Within PBE+D3(BJ), NbWS<sub>3</sub>Te [Pmm2, No. 25] (uniaxial strain ∥ [001]: +1.6%) is found to have a lattice constant a of 3.283 Å, a lattice constant b of 12.53 Å, a lattice constant c of 5.759 Å, a density of 7.016 g/cm³, a mean distance to the nearest neighbour of 2.475 Å and a shortest distance from Te to its first shell of neighbours of 2.722 Å.

Within SCAN, FeNi<sub>3</sub> [Pmmm, No. 47] is found to have a net magnetic moment of 1.25 μB per atom. In experiments on FeNi3 (Pm-3m), the saturation moment per atom is 1.183 μB (magnetic induction).

Sn<sub>4</sub>C<sub>3</sub>Ge [P3m1, No. 156] (-0.75% (11-20) biaxial strain) was studied in PW91, where its volume equals 19.3 Å³ per atom.

Within LAK, TiTaSi4 [P21/m] is found to have a density of states within about 0.4 eV of the Fermi level of 0.370 states/eV per atom.

hafnium germanate [I4<sub>1</sub>md, No. 109] (in the HfSnO<sub>4</sub> lattice) was studied in MACE-MPA-0 (machine-learned potential) (remark: without LO-TO splitting), where its highest zone-center phonon frequency equals 669 cm⁻¹.

Within DFT (LDA), an ultrathin sheet of nickel difluoride is found to have an electron affinity of 6.14 eV.

AgCo<sub>2</sub> [P-3m1, No. 164] was studied in DFT-PBEsol, where its density of states within about 0.2 eV of the Fermi level equals 0.679 states/eV per atom, its mean Fermi velocity equals 4.209 10⁵ m/s, its spin polarisation near the Fermi level equals -52.18 % and its largest spin moment on one atom equals 1.741 μB.

Sr<sub>2</sub>PbTiO<sub>6</sub> [P4/mmm, No. 123] was studied in TPSS, where its mean electron effective mass equals 0.20 electron masses.

Within optB88-vdW, TaMo2ReS8 [Imm2, orthorhombic] is found to have a hole mass (harmonic mean over directions) of 0.757 m_e.

Within HSEsol, an ultrathin sheet of ordered Cd<sub>0.5</sub>Zn<sub>0.5</sub>Br<sub>2</sub> is found to have a theoretical band gap of 4.64 eV.

Within DFT-PBEsol, Ge2SiN4 [R3m] (remark: doubtful: it includes the strain energy of another functional's geometry) is found to have a formation energy of -0.41 eV per atom.

Fe<sub>2</sub>PtNi [Pmmm, No. 47] (-0.8% (010) biaxial strain) was studied in DFT (LDA), where its density of states within about 0.2 eV of the Fermi level equals 0.774 states/eV per atom, its mean Fermi velocity equals 3.353 10⁵ m/s, its spin polarisation near the Fermi level equals -17.35 % and its largest spin moment on one atom equals 2.557 μB.

Si<sub>4</sub>CSn<sub>3</sub> [Pm, No. 6] (at a pressure of 0.5 GPa) was studied in DFT-r2SCAN (remark: doubtful: the k-mesh, or the interpolation on it, may be too coarse), where its density of states within about 0.2 eV of the Fermi level equals 0.184 states/eV per atom.

manganese monoxide [I-4m2, No. 119] was studied in DFT (LDA), where its net magnetic moment equals 0.00 μB per atom.

Within DFT-PBE, Pb<sub>3</sub>Ti<sub>2</sub>SnO<sub>9</sub> [Pm, No. 6] (uniaxial strain ∥ [010]: +0.8%) (remark: doubtful) is found to have a hole mass (harmonic mean over directions) of 0.688 m_e.

An ultrathin sheet of WReS<sub>3</sub>Se (in-plane uniaxial ε = -1.5%, ⊥ shortest lattice translation) was studied in DFT-PBE (remark: doubtful), where its work function equals 4.38 eV.

Within DFT (LDA), CaGa<sub>2</sub> [R-3m, No. 166] is found to have a formation energy of -0.39 eV per atom. Experimentally, CaGa2 (P63/mmc) has a formation enthalpy of -116 kJ/mol, or -0.402 eV per atom (give or take 0.05, at 298 K, by liquid-gallium solution calorimetry).

In3GaN4 [P-43m] (+3.6% biaxial strain in the (110) plane) was studied in PET-OMat-S+D3(BJ) (machine-learned potential), where its energy relative to the unstrained cell equals 30.65 meV/atom and its mean in-plane stress, positive in tension equals 9.039 GPa.

Within optB88-vdW, ordered PtS<sub>0.75</sub>Se<sub>1.25</sub> [P3m1, No. 156] (25% unlike-species pairs, P3m1 ordering) (remark: doubtful: it includes the strain energy of another functional's geometry) is found to have a formation energy of -0.40 eV per atom.

Within DFT-PBEsol, lead metastannate [Pm-3m, No. 221] (in the PbTiO<sub>3</sub> lattice) is found to have a bulk modulus of 265 GPa.

Within DFT-r2SCAN, InBa2NbO6 [P4/mmm] (remark: doubtful: it includes the strain energy of another functional's geometry) is found to have a formation energy of -2.82 eV per atom.

Within SevenNet-l3i5 (machine-learned potential), a sheet of WMoS4 (+1% biaxial strain in its plane) is found to have an energy relative to the unstrained cell of 2.971 meV/atom and a mean in-plane stress, positive in tension of 1.588 N/m.

Within r2SCAN+rVV10, HfZrTiN<sub>3</sub> [P3m1, No. 156] is found to have a density of states within about 0.2 eV of the Fermi level of 0.333 states/eV per atom.

IrC [Pnma, No. 62] was studied in DFT-r2SCAN, where its formation energy equals 0.76 eV per atom.